compound & symmetry & system & functional & remark & result & experiment \\
\hline
Au₁₀CrTi & Pmma & 2/2 superlattice & BLYP & doubtful: it includes the strain energy of another functional's geometry & formation energy -0.03 eV/atom & - \\
RhIrV₂ & Cmmm & 1/1 superlattice & WC & - & density of states within about 0.4 eV of the Fermi level 0.819 states/eV per atom & - \\
Cs3Rb3TeSe5 & P31m & 1 + 1 superlattice & WC & - & mean electron effective mass 0.39 m_e & - \\
Al₃CuNiCo & Pmmm & 1/1 superlattice & DFT (PBEsol) & - & formation energy -0.51 eV/atom & - \\
Co₂AsTe₂ & - & free-standing 2D crystal, parallel-stacked bilayer, Te on top of Co & DFT-LDA & - & density of states within about 0.2 eV of the Fermi level 0.612 states/eV per atom; binding energy of the two layers 0.301 J/m² & - \\
AuAgTi₂ & Pmm2 & 1/1 superlattice & MACE-MPA-0 (machine-learned potential) & - & volume 17.1 Å³/atom & - \\
CdFrAs & P-6m2 & - & HSE06 hybrid DFT & - & bulk modulus 26 GPa & - \\
L12 TiAl3 & Pm-3m & - & EAM (force field) & - & volume 17.0 Å³/atom & - \\
MgCaSrH₆ & P-3m1 & 2/2 superlattice & DFT (PBEsol) & - & hole mass (harmonic mean over directions) 0.403 m_e; shear modulus (Hill average) 42.26 GPa; Young's modulus (Hill average) 99.44 GPa; elastic constant C11 104.2 GPa; elastic constant C12 17.03 GPa; elastic constant C13 28.85 GPa & - \\
Rh2PtAl4 & R-3m & - & HSE06 hybrid DFT & - & density of states within about 0.4 eV of the Fermi level 0.219 states/eV per atom & - \\
cubic PbBaO₃ & Pm-3m & - & r2SCAN+rVV10 & - & density of states within about 0.4 eV of the Fermi level 0.285 states/eV per atom & - \\
VCrN & P-31m & 2 + 2 superlattice & PBEsol+DMFT & - & largest lasting moment of a d shell in the paramagnet 0.559 μB; largest instantaneous moment of a d shell 2.084 μB; mass enhancement of the quasiparticles 1.525 & - \\
Cd₂Zn₂Mg₂S₄TeSe & Cm & 1/1 superlattice & DFT (PBEsol) & - & volume 24.1 Å³/atom & - \\
NdHg & Pm-3m & - & r2SCAN meta-GGA & doubtful: the cells may be in different spin or electronic states, so their differences needn't come from the stated change & volume 29.0 Å³/atom & volume = 26.98 Å³/atom (diffraction) \\
RhZnTi₄ & P4/nmm & 2/2 superlattice & v2-sregTM & - & density of states within about 0.4 eV of the Fermi level 0.701 states/eV per atom & - \\
GaPdNiSrSi & P4/nmm & 1/1 superlattice & SevenNet-0 (machine-learned potential) & - & bulk modulus 88 GPa & - \\
Nb₂S₃ & P2₁/m & - & HSE06 hybrid DFT & - & theoretical band gap 0.00 eV & - \\
Zr3In & Pm-3n & - & DFT-LDA & doubtful: it includes the strain energy of another functional's geometry & formation energy -0.28 eV/atom & - \\
L12 NbCo3 & Pm-3m & - & DFT-LDA & doubtful: it includes the strain energy of another functional's geometry & formation energy -0.25 eV/atom & NbCo3 (phase not stated): formation enthalpy = -14.1 kcal/mol (298 K) \\
FeN₂ & Pnnm & - & mBEEF & - & density of states within about 0.4 eV of the Fermi level 0.617 states/eV per atom & - \\
CuYMgAsP & P3m1 & 2/2 superlattice & HSE06 hybrid DFT & - & theoretical band gap 0.67 eV & - \\
Au₂TiSc & P2/m & 2/2 superlattice & DFT (PBEsol) & - & net magnetic moment 0.21 μB/atom & - \\
GaAlCu₂S₄ & I-4 & 1/1 superlattice & mBJ & - & onset of strong absorption (10 per μm) 2.840 eV; reflectance at 589 nm 20.70 %; refractive index at 589 nm 2.669; extinction coefficient at 589 nm 0.044; refractive index at 193 nm 2.644; extinction coefficient at 193 nm 1.476 & - \\
K₆OSeS & P3m1 & 1/1 superlattice & DFT (PBEsol) & - & bulk modulus 21 GPa & - \\